Compound  Symmetry  Case  Functional  Remark  Result  expt.
YCu2BiO2Se2  Cmm2  at 5 GPa  HSE  -  theoretical band gap 2.2 eV  -
Mg2CdY3Cu3  Amm2, orthorhombic  (001) in-plane biaxial strain of -2.25%  r²SCAN  -  volume per atom 21 Å3/atom  -
FeNb2S6  Cm, monoclinic  -  HSE06+D3  -  volume per atom 18 Å3/atom  -
GdAg2In  Pm-3m, cubic  -  mBEEF  -  magnetic moment per atom 1.9 μB/atom  -
quaternary Heusler MnFeCoGa  -  -  PBEsol+SOC  -  magnetic moment per atom 0.8 μB/atom  saturation moment per atom 0.8 μB (5 K, SQUID magnetometry)
2H-CuGaO2  -  +2% [0001] uniaxial strain  GGA-PBEsol  doubtful  m_h* (harmonic average over directions) 3.329 mₑ  -
NbWB2  P1, triclinic  ordered, space group P1, 60% unlike pairs  MS0  -  density of states within about 0.4 eV of the Fermi energy 0.338 states/eV per atom  -
WPd7  Fm-3m, cubic  -  PET-OMat-S (machine-learned potential)  -  polycrystalline longitudinal sound velocity 4.833 km s⁻¹; transverse acoustic velocity v_T in polycrystalline form 2.421 km s⁻¹; elastic Debye temperature θ_D 326.3 K  -
C10H4Cl2N4S4  P2_1/c, monoclinic  -  LDA  doubtful  m_h* (harmonic average over directions) 2.403 mₑ  -
SbGaN2  P-3m1, trigonal  -  LDA  -  theoretical band gap 0.0 eV  -
CaSiOSe2  P2_12_12_1, orthorhombic  -  r²SCAN  -  formation enthalpy -2.0 eV atom⁻¹  -
ordered Ca2AlGeAs0.5P0.5  Pm, monoclinic  -  r²SCANh  doubtful  imaginary refractive index (589 nm) 0.437  -
GeSi5  P2/c  -  BEEF-vdW  -  effective mass of electrons 0.30 mₑ  -
In5NAs4  I4/mmm, tetragonal  -  PET-OMat-S (machine-learned potential)  -  volume per atom 22 Å3/atom  -
MnOsSi2  P21  at 6 GPa  r²SCAN  -  density of states within about 0.2 eV of the Fermi energy 0.617 states/eV per atom; spin polarization near the Fermi level 10.90 %; maximum atom-resolved spin moment 2.079 μ_B  -
Cu3AuS2  R32, rhombohedral  -  LDA  -  effective mass of electrons 0.60 mₑ  -